[r²SCAN] CaLu2O4 in Fd-3m: electronic permittivity = 3.58, ionic permittivity = 9.34, refractive index = 1.89, birefringence = 0.000, reflectance below the gap = 0.095, electronic polarisability = 11.6 Å³ per formula unit
[r²SCAN] titanite-type CaSi2O5 in C2/c: electronic permittivity = 3.09, ionic permittivity = 6.66, refractive index = 1.76, birefringence = 0.048, reflectance below the gap = 0.076, electronic polarisability = 7.88 Å³ per formula unit
[HSE06] RhCoBaO6 in P1: electronic permittivity = 8.92, refractive index = 2.99, birefringence = 1.452, reflectance below the gap = 0.248, electronic polarisability = 22.0 Å³ per formula unit
[HSE06] LaInAs2O8 in I-4: electronic permittivity = 3.79, refractive index = 1.95, birefringence = 0.039, reflectance below the gap = 0.103, electronic polarisability = 16.8 Å³ per formula unit
[HSE06] proustite silver thioarsenite: electronic permittivity = 6.80, refractive index = 2.61, birefringence = 0.245, reflectance below the gap = 0.199, electronic polarisability = 23.9 Å³ per formula unit; vs experimental value: electronic permittivity = 7.45 (proustite, in the basal plane, 295 K), refractive index = 2.98 (single crystal, at 633 nm, light polarisation listed as parallel, [001] acoustic wave), size of the birefringence = 0.22 (proustite, single crystal)
[r²SCAN] Al4Sc2Sr6O15 in C2: electronic permittivity = 3.38, ionic permittivity = 12.6, refractive index = 1.84, birefringence = 0.012, reflectance below the gap = 0.087, electronic polarisability = 38.6 Å³ per formula unit
[HSE06] V2Ca3O7 in Cm: electronic permittivity = 4.90, refractive index = 2.21, birefringence = 0.020, reflectance below the gap = 0.143, electronic polarisability = 18.7 Å³ per formula unit
[HSE06] MnCa5O6 in C2/m: electronic permittivity = 3.51, refractive index = 1.87, birefringence = 0.008, reflectance below the gap = 0.092, electronic polarisability = 17.3 Å³ per formula unit
[r2SCAN and r2SCAN+rVV10] Bi2Sr2Te5 in P-3m1: electronic permittivity = 11.8, ionic permittivity = 20.3, refractive index = 3.43, birefringence = 0.681, reflectance below the gap = 0.301, electronic polarisability = 60.4 Å³ per formula unit
[HSE06] ZnGdCsSe3 in Cmcm: electronic permittivity = 4.94, refractive index = 2.22, birefringence = 0.294, reflectance below the gap = 0.144, electronic polarisability = 24.5 Å³ per formula unit
[r²SCAN] HfSnSi2O7 in C2: electronic permittivity = 3.82, ionic permittivity = 27.4, refractive index = 1.95, birefringence = 0.114, reflectance below the gap = 0.104, electronic polarisability = 16.1 Å³ per formula unit
[r²SCAN] AlPtMnTi in F-43m: electronic permittivity = 28.1, ionic permittivity = 16.7, refractive index = 5.30, birefringence = 0.000, reflectance below the gap = 0.466, electronic polarisability = 11.7 Å³ per formula unit
[r²SCAN] Ba5Nb2O11 in C2/c (remark: has imaginary modes): electronic permittivity = 4.03, refractive index = 2.01, birefringence = 0.041, reflectance below the gap = 0.112, electronic polarisability = 35.0 Å³ per formula unit, highest polar longitudinal frequency = 799 cm-1
[r²SCAN] thallium hexafluoroantimonate in R-3m (remark: has imaginary modes): electronic permittivity = 2.37, refractive index = 1.54, birefringence = 0.022, reflectance below the gap = 0.045, electronic polarisability = 10.0 Å³ per formula unit, highest polar longitudinal frequency = 672 cm-1
[HSE06] orthorhombic-I zirconium dioxide in Pbca: electronic permittivity = 4.54, refractive index = 2.13, birefringence = 0.069, reflectance below the gap = 0.131, electronic polarisability = 4.58 Å³ per formula unit; vs experimental value: ZrO2 (baddeleyite, P21/c): size of the birefringence = 0.07 (greatest minus least index); ZrO2 (phase not stated): electronic permittivity = 4.8 (refractive index squared), refractive index = 2.1 (at 633 nm)
[HSE06] bismuth oxyselenide in I4/mmm: electronic permittivity = 10.4, refractive index = 3.23, birefringence = 0.388, reflectance below the gap = 0.277, electronic polarisability = 16.8 Å³ per formula unit; vs experimental value: electronic permittivity = 13.3 (single crystal, in the basal plane, infrared reflectivity fit)
[r²SCAN] Li10PbSi2O10 in C2/m: electronic permittivity = 3.05, ionic permittivity = 8.34, refractive index = 1.75, birefringence = 0.058, reflectance below the gap = 0.074, electronic polarisability = 21.9 Å³ per formula unit
[HSE06] AgCsCl2 in P4/nmm: electronic permittivity = 2.96, refractive index = 1.72, birefringence = 0.020, reflectance below the gap = 0.070, electronic polarisability = 11.5 Å³ per formula unit
[HSE06] CaZr4(PO4)6 in R-3: electronic permittivity = 2.74, refractive index = 1.65, birefringence = 0.003, reflectance below the gap = 0.061, electronic polarisability = 44.9 Å³ per formula unit
[HSE06] Bi2Sr4S in Cmce: electronic permittivity = 8.24, refractive index = 2.87, birefringence = 0.084, reflectance below the gap = 0.234, electronic polarisability = 44.3 Å³ per formula unit
[HSE06] columbite iron(II) niobate: electronic permittivity = 5.65, refractive index = 2.38, birefringence = 0.466, reflectance below the gap = 0.166, electronic polarisability = 15.1 Å³ per formula unit
[HSE06] CuPS3 in C2/m: electronic permittivity = 5.43, refractive index = 2.33, birefringence = 0.278, reflectance below the gap = 0.160, electronic polarisability = 15.3 Å³ per formula unit
[HSE06] Li3VO4 in Pmn21: electronic permittivity = 2.98, refractive index = 1.73, birefringence = 0.046, reflectance below the gap = 0.071, electronic polarisability = 7.95 Å³ per formula unit
[r²SCAN] AlBiBaO4 in P21/m: electronic permittivity = 3.55, ionic permittivity = 8.89, refractive index = 1.88, birefringence = 0.026, reflectance below the gap = 0.094, electronic polarisability = 13.5 Å³ per formula unit